Calculated properties

[r2SCAN meta-GGA] barium aluminum telluride BaAl2Te4 (I422), (100) surface plane, 16.9 Å thick: electron affinity (EA) = 3.56 eV
[PBE+D4] silver oxide Ag2O3 (Fdd2), (010) surface plane, 12.9 Å thick: electron affinity (EA) = 6.43 eV
[DFT (PBEsol)] HfTiO4 (P21/m), (010) surface, 3.8 Å film: electron affinity (EA) = 3.45 eV
[HSE06@PBE] Hf1 O4 Si1 (010) surface (Cmmm), 6.5 Å thick: electron affinity (EA) = 4.70 eV
[DFT (PBEsol)] halite (NaCl), (110) surface plane, 7.9 Å thick: electron affinity (EA) = 1.94 eV [experiment: NaCl (Fm-3m): electron affinity = 0.5 eV]
[r2SCAN meta-GGA] zinc blende CdO (110) surface, 3.6 Å thick: electron affinity (EA) = 4.60 eV
[DFT-LDA] wurtzite ZnO (10-10) surface, 11.2 Å thick: electron affinity (EA) = 5.32 eV [experiment: electron affinity = 4.6 eV ((10-10) face)]
[LAK] KNaH2, (110) film, about 10 Å thick ({100} on the underlying cubic axes), with Tl for the outermost K: electron affinity (EA) = 1.51 eV
[HSE06 hybrid DFT] ordered MoS1.5Se0.5 (P2_1/m), free-standing 2D crystal, 2L: electron affinity (EA) = 4.28 eV
[PBEsol+D3(BJ)] cadmium arsenide CdAs (Pbca), (010) surface plane, 11.7 Å thick: electron affinity (EA) = 4.20 eV
[PBE0@PBE] ordered GaTe0.5Se0.5 (P-3m1), free-standing 2D crystal, 1L (remark: doubtful): electron affinity (EA) = 3.18 eV
[DFT (PBE)] tungsten selenide WSe2, free-standing 2D crystal: electron affinity (EA) = 3.55 eV
[optB86b-vdW] ordered Mo0.75W0.25S2, free-standing 2D crystal: electron affinity (EA) = 4.37 eV
[r2SCAN meta-GGA] GeZrO4 (Cmmm), (010) surface, 6.7 Å film: electron affinity (EA) = 5.45 eV
[PBEsol+D3] indium gallium aluminum telluride InGa2Al3Te6, free-standing 2D crystal (remark: doubtful): electron affinity (EA) = 3.49 eV
[DFT (PBEsol)] SnGeHf2O6, sheet (remark: doubtful): electron affinity (EA) = 2.80 eV